Calculated properties

HSE predicts that PaMgCAs (space group P4/nmm) has a calculated band gap of 0.90 eV.
In experiments on ZnCN2 (I-42d), the band gap is 4.32 eV (indirect gap). HSE gives zinc cyanamide (ZnCN2) (space group R-3m) a calculated band gap of 3.43 eV.
HSE predicts that GeNb2Te4 (space group P-1) has a calculated band gap of 0.24 eV.
r²SCANh predicts that Ge3Na2P3 (space group C2/m) has a calculated band gap of 1.94 eV.
r²SCAN gives Cd4Ge2MgSe3Te4 (space group P3m1) a calculated band gap of 1.09 eV.
r²SCAN predicts that Ho14Ni3Ga3 (space group P42/nmc) (remark: 4f levels left out) has a calculated band gap of 0.00 eV.
HSE predicts that Ga3HN3Na (space group P3m1) has a calculated band gap of 2.36 eV.
r²SCAN predicts that Lu5RhAu9 intermetallic (space group I4mm) has a calculated band gap of 0.00 eV.
DD-r²SCANH with spin-orbit coupling predicts that IrMgS3Sb (space group P21) has a calculated band gap of 1.75 eV.
r²SCAN predicts that Ag2CuGe4Li5Mg4Te16 (space group P2) has a calculated band gap of 1.08 eV.
HSE06+D3 predicts that SnGeSe2 (space group R3m) has a calculated band gap of 0.39 eV.
r²SCAN predicts that Mg2HfTiO6 (space group R3) has a calculated band gap of 4.26 eV.